When the (11-20) facet of gamma2-Mn5Al8 in R3m, #160 is calculated with r2SCAN, the work function is 4.31 eV. In experiments on VSi2 (P6422), the volume is 12.82 Å³/atom (diffraction). We ran r2SCAN+rVV10 on C40 vanadium disilicide in P6422, #181 and found that its volume is 12.4 Å³ per atom. In the lab, MnMoO4 (C2/m) shows a volume of 14.23 Å³/atom (diffraction). We ran r2SCANh on alpha-MnMoO4 in C2/m and found that its volume is 14.2 Å³ per atom. We ran r2SCAN on NbNi12Sb3 in Pmm2, #25 and found that its formation energy is -0.12 eV per atom.